r²SCAN gives tetragonal ordered Mg$_{0.5}$Zn$_{0.5}$O [I4$_{1}$/amd] (uniaxially strained by -1.6% along [001]) a strain-induced change in total energy of 1.555 meV atom⁻¹ and a uniaxial stress (+ tensile, − compressive) of -3.200 GPa. PET-MAD-S 1.6 (machine-learned potential) predicts that trigonal CsGaPH [P3m1] (remark: without LO-TO splitting) has a top zone-centre optical mode of 1646 cm⁻¹. GW (G0W0 from HSE06) gives alpha-BaHfP$_{2}$O$_{8}$ a calculated energy gap of 8.14 eV. DFT-LDA predicts that Cd6SSeTe4 [P3m1] (remark: doubtful: the gap is so narrow that the bands may be crossed or inverted) has a calculated E$_{g}$^dir of 0.037 eV. HSE predicts that rhombohedral NaPt$_{2}$Se$_{3}$ [R$\bar{3}$m] has a lowest ω$_{opt}$(Γ) (< 0 if imaginary) of 60.26 cm⁻¹. PET-OMat-S (machine-learned potential) predicts that tetragonal Mg$_{2}$Zr$_{2}$Li [I4/mmm] (remark: doubtful: it relaxed to a cell whose proportions differ from the given one's by over 8%) has a B$_{0}$ of 54 GPa. SCAN predicts that orthorhombic Sr$_{2}$ZnHg$_{3}$Al$_{4}$ [Amm2] has a density of states within about 0.4 eV of the Fermi energy of 0.319 states/eV per atom. SevenNet-0+D3(BJ) (machine-learned potential) predicts that tetragonal RbNaCdTe$_{2}$ [I$\bar{4}$m2] has a Hill-averaged shear modulus G$_{H}$ of 8.13 GPa, a Young's modulus E in the Hill approximation of 21.29 GPa, a single-crystal elastic constant C11 of 33.14 GPa, a single-crystal elastic constant C12 of 12.63 GPa, a single-crystal elastic constant C13 of 11.23 GPa and a single-crystal elastic constant C33 of 31.38 GPa. MS0 predicts that cubic Pd$_{7}$Zn [Fm$\bar{3}$m] (cell parameters taken from Au$_{7}$Zn) has a density of states within about 0.2 eV of the Fermi energy of 1.602 states/eV per atom. r²SCAN predicts that VB2 [R-3m] (on the lattice of WB2) (remark: without LO-TO splitting) has a top zone-centre optical mode of 883 cm⁻¹. r²SCAN gives orthorhombic Nb$_{3}$B$_{4}$ [Immm] ((100) in-plane biaxial strain of -2.4%) (remark: without LO-TO splitting) a top zone-centre optical mode of 830 cm⁻¹. r²SCAN gives orthorhombic barium pyroarsenate [Imma] an electron band mass of 0.33 m_0. optB86b-vdW predicts that rhombohedral Na$_{2}$Ga$_{2}$SSe$_{3}$ [R3m] (remark: doubtful: it includes the strain energy of another functional's geometry) has a formation energy per atom of -0.18 eV/atom. r²SCAN gives rhombohedral KLi$_{2}$Sb [R$\bar{3}$m] an electron band mass of 0.25 m_0. PBE0 predicts that Rh2O3(II)-type indium oxide ((001) in-plane biaxial strain of +4.5%) has a calculated energy gap of 2.62 eV. When unstrained In2O3 (Ia-3) is measured, the band gap is 2.7 eV. GGA-PBEsol predicts that D022 tantalum trialuminide ((100) in-plane biaxial strain of -1.5%) has a cell volume per atom of 15.3 A^3/atom. As measured, unstrained TaAl3 (I4/mmm) has a volume of 15.75 Å³/atom (293 K, diffraction). GGA-PBEsol gives tetragonal BaAg$_{2}$GaS$_{4}$ [I$\bar{4}$2m] a formation energy per atom of -0.85 eV/atom. DFT-LDA predicts that tetragonal ordered Nb$_{0.25}$Ta$_{0.75}$ [P4/mmm] has a lowest ω$_{opt}$(Γ) (< 0 if imaginary) of 103.2 cm⁻¹. MS-PBEl gives TiIrCoAl [F-43m] (at 16 GPa) a density of states within about 0.2 eV of the Fermi energy of 0.258 states/eV per atom, an average Fermi velocity of 4.650 10⁵ m/s, a spin polarization around the Fermi energy of 100 % and a largest atomic spin magnetic moment of 1.160 μ_B. r²SCAN gives cubic LaAlO3 [Pm-3m] a volumetric mass density of 6.539 g/cm^3, a mean NN distance of 2.050 angstrom and a mean bond length at the La site for 4-fold coordination of 2.678 angstrom. Experiment gives LaAlO3 (pseudocubic perovskite, R-3c) a density of 6.51 g/cm³ (single crystal, 298 K). HSE12 predicts that rhombohedral MgZn$_{4}$Se$_{2}$Te$_{3}$ [R3m] (uniaxially strained by +2% along [1$\bar{1}$00]) (remark: without LO-TO splitting) has a top zone-centre optical mode of 302 cm⁻¹. r²SCAN predicts that tetragonal Rb$_{2}$MnI$_{4}$ [I4/mmm] (-2.25% biaxial (001) strain at constant perpendicular cell length) has a calculated energy gap of 2.80 eV. PET-OMat-S (machine-learned potential) gives rhombohedral MnGe$_{4}$S$_{2}$Se$_{3}$ [R3m] (remark: not the ground state; without LO-TO splitting) a top zone-centre optical mode of 252 cm⁻¹. MACE-MPA-0 (machine-learned potential) gives monoclinic Lu$_{3}$ScTi$_{2}$Co$_{6}$ [Cm] a cell volume per atom of 15.6 A^3/atom.